DFT results

Compound	Symmetry	Functional	Result	experiment
In6 Li1 Zr1	P4/mmm, no. 123	PET-MAD-S 1.6 (machine-learned potential)	Voigt–Reuss–Hill shear modulus 26.51 GPa; E_Hill 69.05 GPa; elastic modulus C11 93.87 GPa; elastic modulus C12 47.10 GPa; elastic modulus C13 37.99 GPa; elastic modulus C33 90.98 GPa	-
NaRhO2	Fd-3m	DD-r2SCANH	calculated minimum direct band gap 3.322 eV	NaRhO2 (R-3m): band gap = 1.8 eV (298 K, UV-vis diffuse reflectance)
zincblende beryllium sulfide	-	r²SCAN	average high-frequency dielectric constant 4.940; long-wavelength refractive index n∞ averaged over polarisation directions 2.223; birefringence Δn (ne − no) 0.000	-
Rh1 Ta1 Zr2	P4/mmm, no. 123	MS1	electronic density of states near the Fermi level (within about 0.2 eV) 0.890 states/eV per atom; average Fermi velocity 3.848 10⁵ m/s	-